Computed values

compound	symmetry	method	result	observed
Mo2WO9	P-3m1	DFT-PBEsol	density 5.259 g/cm³; mean distance to the nearest neighbour 1.896 Å; lattice constant a 5.369 Å; lattice constant c 6.574 Å; mean distance from W to its 6 nearest neighbours 1.904 Å; mean distance from Mo to its 6 nearest neighbours 1.895 Å	-
ordered Hf0.5Zr0.5S2	Cmmm	DFT-PBE	density 4.757 g/cm³; mean distance to the nearest neighbour 2.525 Å; lattice constant a 8.644 Å; lattice constant b 8.657 Å; lattice constant c 3.713 Å; mean distance from S to its 3 nearest neighbours 2.555 Å	-
Hf2N6W3Zr	P-6	DFT-PBEsol	density 13.04 g/cm³; mean distance to the nearest neighbour 2.058 Å; lattice constant a 5.230 Å; lattice constant c 5.824 Å; mean distance from Hf to its 6 nearest neighbours 2.198 Å; mean distance from Zr to its 6 nearest neighbours 2.205 Å	-
thortveitite (Sc2Si2O7)	C2/m	DFT (LDA)	density 3.471 g/cm³; mean distance to the nearest neighbour 1.705 Å; lattice constant a 6.429 Å; lattice constant b 8.417 Å; lattice constant c 4.674 Å; β of the conventional cell 102.5 °	density = 3.3 g/cm³ (thortveitite), a = 6.503, b = 8.498, c = 4.682 Å (structure refinement, on the paper's own axes)
bcc antimony	-	DFT-PBE	density 7.444 g/cm³; mean distance to the nearest neighbour 3.280 Å; mean distance from Sb to its 10 nearest neighbours 3.381 Å	Sb (trigonal, R-3m): density = 6.62 g/cm³ (293 K)
Cd2MgO4Zn	Pm	DFT (r2SCAN)	density 5.621 g/cm³; mean distance to the nearest neighbour 2.026 Å; lattice constant a 5.481 Å; lattice constant b 3.397 Å; lattice constant c 6.005 Å; β of the conventional cell 90.12 °	-
Co6IrPd3	Pm	DFT-PBEsol	density 11.70 g/cm³; mean distance to the nearest neighbour 2.503 Å; lattice constant a 4.538 Å; lattice constant b 2.604 Å; lattice constant c 10.51 Å; β of the conventional cell 98.40 °	-
Al3FeLa4O12	Im-3m	DFT-PBE	density 6.617 g/cm³; mean distance to the nearest neighbour 2.059 Å; lattice constant a 7.628 Å; mean distance from Al to its 6 nearest neighbours 1.902 Å; mean distance from Fe to its 6 nearest neighbours 1.923 Å	-
Hf3Zr3Si2O16	F222	DFT (r2SCAN)	density 7.424 g/cm³; mean distance to the nearest neighbour 1.893 Å; lattice constant a 9.991 Å; lattice constant b 10.01 Å; lattice constant c 10.03 Å; mean distance from Zr to its 4 nearest neighbours 2.071 Å	-
B4C2FeLu2Ni3	C222	DFT (LDA)	density 8.971 g/cm³; mean distance to the nearest neighbour 1.822 Å; lattice constant a 4.819 Å; lattice constant b 10.34 Å; lattice constant c 4.821 Å; mean distance from Ni to its 4 nearest neighbours 2.048 Å	-
Cs3KTl4O4	P1	DFT (r2SCAN)	density 6.584 g/cm³; mean distance to the nearest neighbour 2.518 Å; lattice constant a 7.336 Å; lattice constant b 7.488 Å; lattice constant c 7.517 Å; mean distance from K to its 3 nearest neighbours 2.716 Å	-
Ba2SO	P4/mmm	DFT-PBEsol	density 4.971 g/cm³; mean distance to the nearest neighbour 2.997 Å; mean distance from O to its 6 nearest neighbours 2.998 Å; mean distance from S to its 6 nearest neighbours 2.998 Å	-
BaCd4P4Sr	C2/m	DFT-PBEsol	density 5.539 g/cm³; mean distance to the nearest neighbour 2.722 Å; lattice constant a 16.48 Å; lattice constant b 4.344 Å; lattice constant c 7.514 Å; β of the conventional cell 117.1 °	-
AsBa4Bi2PZn2	Cm	DFT-PBE	density 5.831 g/cm³; mean distance to the nearest neighbour 2.937 Å; lattice constant a 15.61 Å; lattice constant b 6.888 Å; lattice constant c 7.132 Å; β of the conventional cell 116.6 °	-
Al2As4GaP2Sb3	Cm	DFT-PBEsol	density 4.991 g/cm³; mean distance to the nearest neighbour 2.484 Å; lattice constant a 15.28 Å; lattice constant b 4.000 Å; lattice constant c 9.720 Å; β of the conventional cell 107.7 °	-
NaLiPtH4	I-4m2	DFT-PBE	density 4.681 g/cm³; mean distance to the nearest neighbour 1.866 Å; lattice constant a 5.064 Å; lattice constant c 6.337 Å; mean distance from Na to its 8 nearest neighbours 2.394 Å; mean distance from Li to its 8 nearest neighbours 2.394 Å	-
ordered Sr0.75Ca0.25Se	Pm-3m	DFT-PBEsol	density 4.457 g/cm³; mean distance to the nearest neighbour 3.066 Å; lattice constant a 6.132 Å; mean distance from Sr to its 6 nearest neighbours 3.066 Å; mean distance from Ca to its 6 nearest neighbours 3.066 Å	-
Al3AsP2	Cmc21	DFT-PBE	density 2.770 g/cm³; mean distance to the nearest neighbour 2.402 Å; lattice constant a 11.82 Å; lattice constant b 6.826 Å; lattice constant c 6.471 Å; mean distance from P to its 4 nearest neighbours 2.390 Å	-
pyrochlore O7Sn2Ta2	-	DFT-PBEsol	density 7.916 g/cm³; mean distance to the nearest neighbour 2.075 Å; lattice constant a 10.61 Å; mean distance from Sn to its 2 nearest neighbours 2.297 Å	density = 8.33 g/cm³ (sukulaite, synthetic), a = 10.475 Å (pyrochlore, powder)
CdCl3Cs2F	I4mm	DFT-PBE	density 3.606 g/cm³; mean distance to the nearest neighbour 2.681 Å; lattice constant a 5.402 Å; lattice constant c 15.89 Å; mean distance from Cl to its nearest neighbour 2.676 Å; mean distance from F to its nearest neighbour 2.192 Å	-
Al4NbSb4Sc2V	C222	DFT-PBEsol	density 6.047 g/cm³; mean distance to the nearest neighbour 2.777 Å; lattice constant a 9.114 Å; lattice constant b 9.384 Å; lattice constant c 5.322 Å; mean distance from V to its 14 nearest neighbours 3.109 Å	-
Al3GaP4	P-43m	DFT-PBEsol	density 2.796 g/cm³; mean distance to the nearest neighbour 2.365 Å; lattice constant a 5.463 Å; mean distance from Ga to its 4 nearest neighbours 2.364 Å; mean distance from Al to its 4 nearest neighbours 2.366 Å	-
cadmium metasilicate	R32	DFT-PBE	density 5.923 g/cm³; mean distance to the nearest neighbour 1.913 Å; lattice constant a 5.297 Å; lattice constant c 13.05 Å; mean distance from Si to its 6 nearest neighbours 1.855 Å	CdSiO3 (P21/c): density = 5100 kg/m³
Mg2Pt2TiMnO8	C2/m	DFT-PBEsol	density 6.603 g/cm³; mean distance to the nearest neighbour 1.945 Å; lattice constant a 11.06 Å; lattice constant b 5.972 Å; lattice constant c 5.508 Å; β of the conventional cell 112.2 °	-